Calculated properties

1. VTaC2 [P4/mmm]: DFT-PBE calculated band gap 0.00 eV
2. Rb2IrF6 [P-3m1]: SevenNet-0 (machine-learned potential) volume 17.7 Å³/atom [observed: volume = 16.45 Å³/atom (296 K, diffraction)]
3. zinc blende boron phosphide [F-43m], uniaxially strained by -4.5% along [111]: DFT-PBEsol static dielectric constant 9.6 [observed: unstrained BP (zincblende, F-43m): static permittivity = 11 (300 K)]
4. Li4MnCo3O8 [R-3m]: PET-OMat-S (machine-learned potential) energy relative to the P2/m structure 6.67 meV/atom